Computed values

- ordered Zn₀.₅Hg₀.₅S₀.₅Se₀.₅ (R3m), Ag substituting for Zn, 14.3% Ag doping: GGA-PBEsol lattice constant a 4.081 Å, lattice constant c 20.01 Å, mean distance from the doped site to its 4 nearest neighbours 2.545 Å, change in volume per atom 0.717 %
- Li₂Ag₃Au₃ (P-6m2), Ga substituting for Li (site 2 of 2), 16.7% Ga doping: GGA-PBEsol lattice constant a 5.646 Å, lattice constant c 4.677 Å, mean distance from the doped site to its 12 nearest neighbours 2.842 Å, change in volume per atom 0.425 %
- Ta₃SbO₁₀ (Pm), Ti substituting for Ta (site 3 of 3), 1 out of 6: GGA-PBEsol lattice constant a 5.438 Å, lattice constant b 3.562 Å, lattice constant c 12.28 Å, mean distance from the doped site to its 5 nearest neighbours 1.882 Å, change in volume per atom 2.462 %
- KH2N (P42/ncm): r²SCAN lattice constant a 4.984 Å, lattice constant c 8.110 Å, density 1.817 g/cm³, mean distance to the nearest neighbour 1.478 Å, shortest distance between two atoms 1.027 Å; vs expt.: KH2N (P21/m): density 1.62 g/cm³
- ordered PbGe₀.₅Sn₀.₅ (R3m), Sb substituting for Ge, 25% Sb doping: r²SCAN lattice constant a 4.703 Å, lattice constant c 22.89 Å, mean distance from the doped site to its 4 nearest neighbours 2.987 Å, change in volume per atom 3.479 %
- ordered Ga₀.₆Al₀.₄P₀.₆As₀.₄ (Cm), Se substituting for As (next to 3 Al and 1 Ga), 1 out of 6: GGA-PBE lattice constant a 13.19 Å, lattice constant b 3.962 Å, lattice constant c 9.702 Å, mean distance from the doped site to its 4 nearest neighbours 2.562 Å, change in volume per atom 0.432 %
- ordered MoSe₀.₅Te₁.₅ (P-3m1), Bi substituting for Te (site 1 of 3), 5.56% Bi doping: rev-vdW-DF2 lattice constant a 3.479 Å, lattice constant c 27.58 Å, mean distance from the doped site to its 3 nearest neighbours 2.891 Å, change in volume per atom 0.046 %
- Ruddlesden–Popper Sr3Ti2O7 (I4/mmm): GGA-PBE lattice constant a 3.933 Å, lattice constant c 20.47 Å; vs expt.: a = 3.898, c = 20.341 Å (powder, 300 K, X-ray diffraction)